DFT results

LAK run on SbTeI [C2/m, monoclinic] finished: average volume per atom = 40.1 A^3/atom [experiment: volume 34.63 Å³/atom (diffraction)]
DFT-HSE06 run on anatase TiO2 [I4_1/amd, tetragonal] finished: E_form = -3.21 eV atom⁻¹ [experiment: formation enthalpy -939.7 kJ/mol (anatase, 298 K)]
BEEF-vdW run on URu2Si2 [I4/mmm, tetragonal] finished: average volume per atom = 16.7 A^3/atom [experiment: volume 16.32 Å³/atom (diffraction)]
PBE+D3 run on scheelite-type PbWO4 (remark: D3 may have made this false) finished: shear modulus (isotropic average) = 25.1 GPa, isotropic Young's modulus = 66.4 GPa, orientation-averaged Poisson's ratio = 0.324, c11 = 100 GPa, c12 = 58.1 GPa, c13 = 43.2 GPa
DFT-HSE06 run on CsCuS6 [P-1, triclinic] finished: average volume per atom = 28.3 A^3/atom [experiment: volume 25.24 Å³/atom (diffraction)]
vdW-DF2 run on ilmenite (FeTiO3) finished: net spin moment = 0.80 Bohr magnetons per atom
HSEsol run on chalcopyrite MgSiP2 finished: calculated smallest valence-to-conduction band separation at the same k-point = 1.85 eV [experiment: band gap 2.03 eV (chalcopyrite, 298 K, pseudodirect, E perpendicular to c, photoconductivity)]
DFT-PBEsol run on K2Te [Fm-3m, cubic] finished: average volume per atom = 44.1 A^3/atom [experiment: volume 45.15 Å³/atom (diffraction)]
HSE06+D3 run on GaN finished: bulk modulus K = 209 GPa [experiment: bulk modulus 188 GPa (hexagonal)]
RPBE run on LaNi12B6 [Cmc2_1, orthorhombic] finished: a-axis length = 9.691 angstrom, unit-cell edge length b = 7.477 angstrom, lattice parameter c = 11.183 angstrom [experiment: a = 9.598, b = 7.414, c = 11.075 Å (diffraction, on the paper's own axes)]
DFT-PBEsol run on NaYbS2 [R-3m, rhombohedral] finished: a-axis length = 3.890 angstrom, lattice parameter c = 19.688 angstrom [experiment: a = 3.901, c = 19.736 Å (293 K, diffraction)]
HSE06+D3 run on forsterite (Mg2SiO4) [Pnma] finished: calculated smallest valence-to-conduction band separation at the same k-point = 6.91 eV [experiment: band gap 8.8 eV (forsterite, olivine, approximate)]
HSE06+D3 run on wurtzite MgTe [P63mc] finished: a-axis length = 4.505 angstrom, lattice parameter c = 7.310 angstrom [experiment: a = 4.54, c = 7.39 Å (wurtzite, 298 K)]
AM05 run on CsCu2I3 [Cmcm, orthorhombic] finished: calculated smallest valence-to-conduction band separation at the same k-point = 1.95 eV
optB86b-vdW run on O'3-NaNiO2 [C2/m] finished: E_form = -1.28 eV atom⁻¹
PBE+D3 run on YFe3 [R-3m, rhombohedral] finished: E_form = -0.08 eV atom⁻¹
r²SCAN0 run on K3Cr2P3S12 [P21/c], on the r2SCAN+rVV10 structure finished: calculated E_gap = 4.05 eV
G₀W₀@HSE06 run on orthorhombic perovskite LaGaO3, r²SCAN-relaxed geometry finished: calculated E_gap = 6.40 eV [experiment: band gap 4.4 eV (orthorhombic perovskite)]
r²SCANh run on LiCuVO4 [Imma, orthorhombic] finished: local spin moment on Cu = 0.73 μB [experiment: ordered moment 0.31 μB (orthorhombically distorted inverse spinel, single crystal, for Cu, elastic neutron diffraction)]
revPBE run on KBaB5O9 [P21/c] finished: E_form = -2.43 eV atom⁻¹
DFT-PBE run on Gd2CuO4 [I4/mmm] (remark: in its own antiferromagnetic order) finished: net spin moment = 0.00 Bohr magnetons per atom
DFT (LDA) run on Co2FeGa [Fm-3m, cubic] finished: E_form = -0.19 eV atom⁻¹ [experiment: formation enthalpy -103 kJ/mol (give or take 0.027, at 298 K, by direct synthesis calorimetry)]
HSEsol run on CsSmGeSe4 [P2_12_12_1, orthorhombic] (remark: 4f levels left out) finished: calculated E_gap = 2.56 eV [experiment: band gap 2.2 eV (orthorhombic)]
r²SCAN+D4 run on filled skutterudite CeFe4P12 finished: local spin moment on Ce = 0.00 μB
DD-r²SCANH with spin-orbit coupling run on α-SnSe [Pnma], on the r2SCAN+rVV10 structure finished: calculated E_gap = 1.10 eV [experiment: band gap 0.88 eV (polycrystal, 95% dense, UV-Vis-NIR reflectance)]
vdW-DF-cx run on FeB-type LaSi finished: average volume per atom = 24.9 A^3/atom [experiment: volume 25.16 Å³/atom (diffraction)]
rVV10 run on Nb5Si3 [I4/mcm, tetragonal] finished: average volume per atom = 16.4 A^3/atom [experiment: volume 15.91 Å³/atom (diffraction)]
PET-MAD, Reuss's bound at 300 K, on a structure that the potential relaxed and DFT didn't run on K2Mg(CO3)2 [R-3m, rhombohedral] finished: bulk modulus K = 48 GPa [experiment: bulk modulus 57 GPa (single crystal, synchrotron single-crystal XRD in a diamond-anvil cell)]
vdW-DF-cx run on LaRu4Sb12 [Im-3, cubic] finished: c33 = 208 GPa, c44 = 40.2 GPa, c66 = 40.2 GPa
DFT-HSE06 run on BaTe4O9 [C2/c, monoclinic] (remark: of the electrons alone, at long wavelengths) finished: refr. index = 1.94, double refraction = 0.181
vdW-DF2 run on B35 FeGe finished: average volume per atom = 15.8 A^3/atom [experiment: FeGe (P213): volume 12.89 Å³/atom (diffraction)]
BLYP run on siderite (FeCO3) (remark: in its own antiferromagnetic order) finished: net spin moment = 0.00 Bohr magnetons per atom